First-principles data

Crystal  Symmetry  Case  Theory  Remark  Result  measured
rhombohedral H4SnNCl3  R3, rhombohedral  -  r2SCAN meta-GGA  -  electron effective mass 0.71 m0  -
cubic SnAu4Sc  F-43m, cubic  -  r2SCAN-L  -  formation energy per atom -0.19 eV atom⁻¹  -
cubic ZnCu4Zr  F-43m, cubic  -  PET-OMat-S (machine-learned potential)  -  longitudinal sound speed in the polycrystalline material 4.890 km s⁻¹; isotropic aggregate VS 2.532 km s⁻¹; θD from elastic constants 351.0 K  -
triclinic C2H4FNO  P-1, triclinic  -  HSE06+D3(BJ)  -  computed E_gap 6.41 eV  -
rhombohedral SnNi4  R-3m, rhombohedral  -  PBEsol+DMFT  -  largest long-lived d-shell local moment in the paramagnetic state 0.586 μB; max. d-shell μ_inst 1.056 μB; effective mass enhancement 3.223  -
trigonal CrNaSe2  P-3m1, trigonal  at 1.5 GPa  HSE06 hybrid DFT  -  average volume per atom 20.3 Å3/atom  CrNaSe2 (R-3m) at ambient pressure: volume 20.34 Å³/atom (4 K, diffraction)
monoclinic Sn2Ga6Cu3Ca3Si  C2, monoclinic  -  HSE06 hybrid DFT  -  computed E_gap 0.00 eV  -
tetragonal WMoSi4  P4/nmm, tetragonal  -  MACE-MPA-0 (machine-learned potential)  -  average volume per atom 13.5 Å3/atom  -
hexagonal NiCaPH  P63mc, hexagonal  -  MACE-MPA-0 (machine-learned potential)  -  formation energy per atom -0.69 eV atom⁻¹  -
monoclinic Mn8P2Sb5As  Cm, monoclinic  -  mBEEF  doubtful: it includes the strain energy of another functional's geometry  formation energy per atom -0.05 eV atom⁻¹  -
monoclinic fluorobenzoic acid  P21, monoclinic  -  HSE06+D3  -  computed lowest direct bandgap 3.329 eV  -
rhombohedral MnBO3  R-3c, rhombohedral  -  DFT (PBEsol)  -  net magnetization 0.80 μB/atom  -
trigonal HfLaSbO6  P312, trigonal  -  DFT-LDA  doubtful  hole effective mass (harmonic mean over directions) 7.702 m0  -
monoclinic C5H4N2O2  P21/m, monoclinic  at 3 GPa  HSE06+D3(BJ)  doubtful  hole effective mass (harmonic mean over directions) 6.092 m0  -
C14H14N4S6  P-1  -  rVV10  -  computed E_gap 0.25 eV  -
tetragonal Rb2SI4  I4/mmm, tetragonal  on the lattice of Rb2SBr4  AM05  -  electron effective mass 0.34 m0  -
rhombohedral PtCoW2Nb4  R-3m, rhombohedral  -  MACE-MPA-0 (machine-learned potential)  -  average volume per atom 16.4 Å3/atom  -
tetragonal SnRh4Sc2Ge  P4/nmm, tetragonal  -  r2SCAN+rVV10  -  average volume per atom 15.5 Å3/atom  -
SrCaAg2AsP  P-3m1  +1.5% biaxial strain in the (0001) plane  r2SCAN meta-GGA  -  computed lowest direct bandgap 0.231 eV  -
monoclinic HfCdSi2O7  C2, monoclinic  -  HSE06 hybrid DFT  -  strong-absorption onset (α = 10 μm⁻¹) 6.854 eV; reflectance R at λ = 589 nm 7.327 %; real refractive index (589 nm) 1.742; extinction coefficient κ (λ = 589 nm) 0.000; real refractive index (193 nm) 2.085; extinction coefficient κ (λ = 193 nm) 0.039  -
Zn2STe  I-42d  -  HSE06 hybrid DFT  -  average volume per atom 24.1 Å3/atom  -
Sc4AsO4  I4/m  -  MACE-MPA-0 (machine-learned potential)  -  B0 131 GPa  -
trigonal Co7Ag2Ru3  P3m1, trigonal  -  DFT (PBEsol)  -  average volume per atom 12.3 Å3/atom  -
tetragonal Au3Pd4Cr  I4/mmm, tetragonal  -  TM  -  density of states within about 0.2 eV of the Fermi energy 0.612 states/eV per atom; spin polarization ratio near the Fermi energy 50.63 %; highest spin magnetic moment among all atomic sites 3.159 μB  -